| Compound | Symmetry | System | Theory | Remark | Result | experimental value |
|---|---|---|---|---|---|---|
| GeSn2SiO8 | #143 | - | MACE-MPA-0+D3(BJ) (machine-learned potential) | - | formation energy -1.90 eV per atom | - |
| Ge2SiC | #8 | Ga on the Ge site (next to 3 C and 1 Ge), 25% Ga doping | GFN1-xTB (tight binding) | - | density of states within about 0.4 eV of the Fermi energy 0.204 states/eV per atom | - |
| CoW | #187 | (11-20) slab, 6.7 Å thick layer | GGA-PBEsol | - | total magnetic moment per atom 0.23 Bohr magnetons per atom | - |
| tetragonal tungsten disilicide | #139 | (001) biaxial strain, ε∥ = -1.2% | GGA-PBEsol | - | density of states within about 0.4 eV of the Fermi energy 0.135 states/eV per atom | - |
| yttrium niobate | #13 | (001) slab, 5.3 Å thick layer | GGA-PBEsol | - | average nearest-neighbour interatomic distance 1.919 Å; vertical distance between the film's topmost and bottommost nuclei 4.524 Å; minimum distance between any two atoms 1.832 Å | - |
| aluminum nitride | #216 | neutral H interstitial, supercell size: 32 atoms | HSE | doubtful | net spin magnetisation per cell 0.000 Bohr magnetons; maximum spin magnetic moment on a single atom 0.000 Bohr magnetons | - |
| AlIn4P5 | #160 | (11-20) slab, 6.1 Å thick layer | GGA-PBEsol | - | specific surface energy 0.76 J/m² | - |
| MnMgN2 | #122 | (110) slab, 9.6 Å thick layer | GGA-PBEsol | doubtful | specific surface energy 1.45 J/m² | - |
| Ag2BrCl | #123 | - | GGA-PBEsol | - | cell volume per atom 21.7 A^3/atom | - |
| HfSeTe | - | neutral antisite Te on the Se sublattice in a sheet, 48-atom supercell, referenced to the pure elements | GGA-PBE | doubtful: it includes the strain energy of another functional's geometry | formation energy E_f 0.93 eV | - |
| PtCoSi2 | #31 | (100) slab, 8.6 Å thick layer | GGA-PBEsol | - | density of states within about 0.2 eV of the Fermi energy 0.516 states/eV per atom | - |
| manganese phosphide | #62 | - | GGA-PBEsol | - | density of states within about 0.2 eV of the Fermi energy 0.650 states/eV per atom; spin polarization around the Fermi energy -20.34 %; maximum spin magnetic moment on a single atom 1.236 Bohr magnetons | ordered moment = 1.29 μB (for Mn) |
| HfCaO2F2 | #160 | (11-20) slab, 7.3 Å thick layer | LDA | - | average nearest-neighbour interatomic distance 2.052 Å; vertical distance between the film's topmost and bottommost nuclei 6.268 Å; minimum distance between any two atoms 1.915 Å | - |
| ScSbTe3 | - | 2D sheet | HSE | - | electron affinity 4.65 eV | - |
| wurtzite cadmium sulfide | #186 | (11-20) slab, 4.2 Å thick layer | GGA-PBE | - | theoretical Eg (direct) 2.310 eV | bulk CdS (P63mc): band gap = 2.42 eV (bulk) |
| TiHfSi2 | #31 | - | vdW-DF-cx | doubtful: it includes the strain energy of another functional's geometry | formation energy -0.83 eV per atom | - |
| AlFeBi2O6 | #146 | - | LDA | not the ground state | maximum spin magnetic moment on a single atom 4.087 Bohr magnetons | - |
| Al2O3 | R3m | (11-20) surface, 6.0 Å film | GGA-PBEsol | - | electron affinity 2.70 eV | Al2O3 (phase not stated): electron affinity = 1.92 eV |
| BiCo4Zr4Sb3 | #215 | - | GGA-PBE | - | cell volume per atom 19.2 A^3/atom | - |
| Cd3ZnSe2STe | #6 | - | PET-MAD-S 1.6 (machine-learned potential) | - | cell volume per atom 27.7 A^3/atom | - |
| tungsten ditelluride | - | Nb on the W site in a sheet, 25% Nb doping | GGA-PBEsol | - | workfunction 4.72 eV | - |
| fluorite-type titanium hydride | - | - | AM05 | doubtful: it includes the strain energy of another functional's geometry | formation energy -0.60 eV per atom | formation enthalpy = -144 kJ/mol (cubic, 298 K) |
| O1-NiO2 | P-3m1 | sheet, 3 layers | HSE03 | - | theoretical Eg (direct) 2.551 eV | - |
| SnTi2SiO8 | #119 | - | GGA-PBEsol | - | directional harmonic mean hole mass ⟨1/mh*⟩⁻¹ 1.415 m₀ | - |
| NbTi5N6 | #12 | (100) slab, 13.5 Å thick layer | PET-OMAD-S (machine-learned potential) | - | specific surface energy 2.81 J/m² | - |
| Zn3Mg4O7 | #12 | Cl on the O site (site 4 of 4), sublattice concentration 1/21 | PBE+D3 | doubtful: it includes the strain energy of another functional's geometry | substitutional energy 4.80 eV | - |
| Ga2In4P3Sb3 | #8 | - | PBE+rVV10L | doubtful: it includes the strain energy of another functional's geometry | formation energy -0.12 eV per atom | - |
| β-zirconium monosilicide | #63 | (010) slab, 5.0 Å thick layer | WC | doubtful: it includes the strain energy of another functional's geometry | specific surface energy 1.89 J/m² | - |
| RhCo | P-6m2 | (11-20) surface, 8.0 Å film | r2SCAN+rVV10 | - | density of states within about 0.2 eV of the Fermi energy 0.862 states/eV per atom; spin polarization around the Fermi energy -43.11 %; maximum spin magnetic moment on a single atom 2.273 Bohr magnetons | - |
| Zn3Eu | #225 | - | GGA-PBEsol | - | cell volume per atom 18.2 A^3/atom | - |
| ZrTiCl8 | P2 | - | SevenNet-0+D3(BJ) (machine-learned potential) | - | formation energy -1.84 eV per atom | - |
| WTaN2 | #156 | (0001) biaxial strain, ε∥ = -1.2% | GGA-PBEsol | - | density of states within about 0.4 eV of the Fermi energy 0.375 states/eV per atom | - |